Formula	Symmetry	Case	Theory	Remark	Result	experiment
cubic Laves phase HfZn$_{2}$	-	-	GGA-PBE	-	electronic DOS in a window of about ±0.2 eV centered on the Fermi energy 1.110 states/eV per atom	-
tetragonal LiCr$_{2}$InF$_{8}$	I422	(001)-plane biaxial strain: -2.4%	GGA-PBE	-	out-of-plane strain normal to (001) 1.241 %	-
trigonal ordered Ga$_{0.5}$Al$_{0.5}$N	P3m1	(0001)-plane biaxial strain: -2.4%	LDA	-	elastic strain energy 18.95 meV/atom; average of the two in-plane principal stresses (tension taken as positive) -12.31 GPa	-
Ba2ZrTiO6	Fm-3m	-	r²SCAN	-	calculated VBM–CBM gap 2.85 eV	Ba2ZrTiO6 (alloy, Pm-3m): band gap 3.3 eV (diffuse reflectance)
hexagonal BaBe$_{3}$O$_{4}$	P$\bar{6}$2c	in the SrBe$_{3}$O$_{4}$ lattice	GGA-PBE	without LO-TO splitting	highest optical phonon frequency at Γ 976 cm^-1	-
monoclinic ordered Sn$_{0.5}$Si$_{0.5}$O$_{2}$	P2	-	GGA-PBEsol	-	effective mass of electrons 0.45 m₀	-
monoclinic ordered PdTe$_{0.5}$Se$_{1.5}$	P2$_{1}$	uniaxial strain ∥ [001]: -1%	GGA-PBEsol	-	d$_{max}$ from Se to its first coordination shell 2.661 Å; average lateral strain 0.371 %	-
BaCaMn2O6	P4/mmm	-	PW91	not the ground state	largest single-site spin moment (m$_{max}$) 2.614 μ_B	-
monoclinic Ni$_{5}$S$_{8}$	C2/m	(001)-plane biaxial strain: +2%	MACE-MPA-0 (machine-learned potential)	-	elastic strain energy 4.884 meV/atom; average of the two in-plane principal stresses (tension taken as positive) 2.415 GPa	-
cubic cupric oxide (CuO)	Fm$\bar{3}$m	under 16 GPa	PET-MAD-S 1.6 (machine-learned potential)	-	mean atomic volume 8.5 Å^3/atom	CuO (C2/c) at ambient pressure: volume 10.13 Å³/atom (diffraction)
orthorhombic tantalum pentoxide (Ta$_{2}$O$_{5}$)	Pmmn	uniaxial strain ∥ [010]: +0.75%	HSE06@PBE	-	calculated smallest direct gap 4.676 eV	unstrained Ta2O5 (Amm2): band gap 4.0 eV (powder, diffuse reflectance)
MgZn2O3	P3m1	P3m1 order with 17% unlike pairs	GGA-PBE	-	ΔE vs. P63mc order 2.192 meV/atom	-
tetragonal ordered CsSn$_{0.5}$Ge$_{0.5}$Br$_{3}$	P4/m	-	SevenNet-l3i5 (machine-learned potential)	-	mean atomic volume 37.9 Å^3/atom	-
orthorhombic ordered Ni$_{2}$Ge$_{0.25}$Si$_{0.75}$	Imm2	under 8 GPa	GGA-PBEsol	-	d$_{max}$ from Ni to its first coordination shell 2.591 Å; relative volume variation -3.334 %	-
tetragonal ordered Si$_{0.5}$Sn$_{0.25}$Ge$_{0.25}$	P$\bar{4}$m2	-	r²SCAN	-	elastic-constant Debye temperature T$_{D}$ 393.9 K	-
In2SeS	P-6m2	-	r²SCAN	-	harmonic mean of the directional hole effective masses 0.253 m₀	-
tetragonal ScCu$_{2}$PS$_{2}$	I4/mmm	uniaxial strain ∥ [100]: -1%	GGA-PBEsol	-	electronic DOS in a window of about ±0.2 eV centered on the Fermi energy 0.722 states/eV per atom; elastic strain energy 0.727 meV/atom	-
AuTe2Cl	Cmcm	-	r²SCAN	doubtful	electronic DOS in a window of about ±0.2 eV centered on the Fermi energy 0.078 states/eV per atom	-
MgZnW2O8	P2	+1.2% uniaxial strain along [001]	GGA-PBEsol	doubtful	harmonic mean of the directional hole effective masses 2.333 m₀	-
monoclinic KCoZr$_{2}$F$_{11}$	C2/m	-	r²SCAN	-	largest single-site spin moment (m$_{max}$) 2.800 μ_B	-
hexagonal dihafnium sulfide (Hf$_{2}$S)	P6$_{3}$/mmc	+1% (11$\bar{2}$0) biaxial strain, out-of-plane dimension fixed	PET-OMat-S (machine-learned potential)	-	elastic strain energy 3.729 meV/atom; average of the two in-plane principal stresses (tension taken as positive) 3.009 GPa	-
Ga$_{2}$Ge$_{2}$S$_{5}$	-	two-dimensional structure	r²SCAN	-	E$_{vac}$ − E$_{F}$ 5.47 eV	-
cubic lead metasilicate (PbSiO$_{3}$)	Pm$\bar{3}$m	strained +6.75% in shear between [001] and [110]	MACE-MPA-0 (machine-learned potential)	-	elastic strain energy 26.05 meV/atom; shear stress τ 11.73 GPa	-
tetragonal Lu$_{2}$CH$_{2}$	I$\bar{4}$m2	-	PET-OMAD-S (machine-learned potential)	-	lowest q = 0 optical phonon frequency ν$_{opt}$ (minus sign if imaginary) 101.7 cm^-1	-
orthorhombic CaVO$_{3}$	Cmcm	-	r²SCAN	-	heat of formation -3.01 eV atom⁻¹	-
FeBr2	-	sheet, +2% biaxial strain in its plane	GGA-PBEsol	-	lowest q = 0 optical phonon frequency ν$_{opt}$ (minus sign if imaginary) 91.14 cm^-1	-
orthorhombic ordered Mg$_{0.5}$Zn$_{0.5}$O	Pmc2$_{1}$	-	r²SCAN	-	mean atomic volume 11.8 Å^3/atom	-
cesium silver bismuth bromide double perovskite	-	-	GLLB-SC	-	calculated VBM–CBM gap 2.31 eV	band gap 2.1 eV (double perovskite, single crystal, indirect)
orthorhombic ordered LiAgSnSb$_{1.5}$As$_{0.5}$	Fmm2	-	SevenNet-l3i5 (machine-learned potential)	-	heat of formation -0.19 eV atom⁻¹	-
cubic ordered Ta$_{0.5}$Nb$_{0.5}$W$_{2}$	F$\bar{4}$3m	-	GGA-PBEsol	-	mean atomic volume 17.1 Å^3/atom	-
Mg6S5Se	P3m1	-	GGA-PBEsol	-	heat of formation -1.38 eV atom⁻¹	-
TiMoN	F222	-	SevenNet-l3i5 (machine-learned potential)	-	mean atomic volume 12.2 Å^3/atom	-